{"compound": "monoclinic NbMo2Te6", "space_group": "C2/m", "method": "r2SCAN+rVV10", "volume [Å³/atom]": 26.7}
{"compound": "chalcopyrite AgAlSe2", "space_group": "I-42d", "system": "-0.5% biaxial strain in the (001) plane", "experimental value": "unstrained AgAlSe2 (I-42d): band gap = 2.7 eV (powder, diffuse reflectance)", "method": "GGA-PBEsol", "calculated lowest direct bandgap [eV]": 1.069}
{"compound": "cubic CoFe2Ge", "space_group": "F-43m", "experimental value": "saturation moment per atom = 1.35 μB (polycrystal, 5 K, SQUID magnetometry at 5 T)", "method": "PBEsol+SOC", "magnetic moment per atom [μB/atom]": 1.25}
{"compound": "orthorhombic NiGeO3", "space_group": "Cmcm", "method": "HLE17", "calculated energy band gap [eV]": 1.07}
{"compound": "monoclinic Ga8Ni3CoCa4", "space_group": "Cm", "system": "in the unit cell of Ba4CoNi3Ga8", "method": "r²SCAN", "calculated energy band gap [eV]": 0.00}
{"compound": "PbZn4Te5", "space_group": "R-3m", "system": "at 4 GPa", "method": "HSE", "calculated energy band gap [eV]": 0.00}
{"compound": "monoclinic Sn2Mg2SiO8", "space_group": "C2/m", "method": "PBEsol+D3(BJ)", "volume [Å³/atom]": 11.3}
{"compound": "hexagonal SrHOCl", "space_group": "P63mc", "system": "(11-20) plane strained biaxially by +0.75%", "method": "MS-PBEl", "volume [Å³/atom]": 19.8}
{"compound": "orthorhombic PbGe2Si5", "space_group": "Pmm2", "system": "ε = +2.4% along [001], all other strain components zero", "method": "PET-OMAD-S (machine-learned potential)", "total energy per atom referenced to zero strain [meV atom⁻¹]": 4.142, "σ_uniaxial (tensile > 0) [GPa]": 2.441}
{"compound": "tetragonal Pt3LuGe", "space_group": "P4mm", "method": "MACE-MPA-0 (machine-learned potential)", "formation enthalpy [eV per atom]": -0.88}
{"compound": "tetragonal SnRuSr2O6", "space_group": "P4/mmm", "method": "SevenNet-l3i5 (machine-learned potential)", "formation enthalpy [eV per atom]": -1.93}
{"compound": "tetragonal AlInSrS4", "space_group": "P4/nbm", "method": "HSE", "formation enthalpy [eV per atom]": -1.42}